{"formula": "ordered CdS0.75Se0.25", "sg": "Cm, monoclinic", "xc": "HSE06", "theoretical bandgap [eV]": 1.83}
{"formula": "MnP-type PdSi", "case": "-2.4% [001] uniaxial strain", "xc": "PET-OMat-S (machine-learned potential)", "mean atomic volume [Å³ per atom]": 15.0, "measured": "unstrained PdSi (Pnma): volume = 14.51 Å³/atom (diffraction)"}
{"formula": "ordered CdSe0.25Te0.75", "sg": "Cmmm, orthorhombic", "xc": "PET-OMat-S (machine-learned potential)", "mean atomic volume [Å³ per atom]": 27.6}
{"formula": "CdI2", "sg": "R-3m, rhombohedral", "xc": "rVV10", "mean atomic volume [Å³ per atom]": 36.8, "measured": "CdI2 (P3m1): volume = 35.48 Å³/atom (diffraction)"}
{"formula": "B2Al2NAs3", "sg": "C2", "xc": "HSE06", "average distance between As and its 2 nearest neighbours [angstrom]": 2.129}
{"formula": "Rb2Na2HfTe4", "sg": "C222, orthorhombic", "case": "fixed Cs2Na2HfTe4 cell", "xc": "r²SCAN", "theoretical Eg (direct) [eV]": 2.377}
{"formula": "KHClI", "sg": "Pm, monoclinic", "case": "under an applied pressure of 4 GPa", "xc": "DD-r2SCANH", "theoretical bandgap [eV]": 6.01}
{"formula": "Ta4W", "sg": "R-3m, rhombohedral", "case": "-3% [11-20] uniaxial strain", "xc": "r²SCAN", "mean atomic volume [Å³ per atom]": 17.4}